Sn₂Ag₂Ni₃Cu (#25) was studied in GGA-PBEsol (remark: doubtful: it relaxed to a cell whose proportions differ from the given one's by over 8%), where its energy of formation equals 0.01 eV per atom. Within PET-OMat-S (machine-learned potential), ordered NbSb₀.₂₅As₀.₂₅P₀.₅ (#7) is found to have an energy of formation of -0.62 eV per atom. Within SCAN, cubic perovskite NbKO₃ is found to have an energy of formation of -2.72 eV per atom. In experiments on NbKO3 (orthorhombic perovskite, Amm2), the formation enthalpy is -1336 kJ/mol, or -2.769 eV/atom (powder, 298 K, oxide melt solution calorimetry with thermochemical cycle). Within PET-OMat-S (machine-learned potential), TlZr (#129) is found to have an energy of formation of 0.07 eV per atom. Within PBEsol+D3(BJ), MgCdZn2S4 (P3m1) (remark: doubtful: it includes the strain energy of another functional's geometry) is found to have an energy of formation of -0.94 eV per atom. WFe₂Sr₃O₉ (#194) was studied in PBE+U, where its energy of formation equals -2.56 eV per atom. Pt₃TiSSe₇ (#6) was studied in GGA-PBE (remark: doubtful: it includes the strain energy of another functional's geometry), where its energy of formation equals -0.53 eV per atom. Within r2SCAN+D3(BJ), Bi₂Na₂SO₃ (#44) is found to have an energy of formation of -1.26 eV per atom.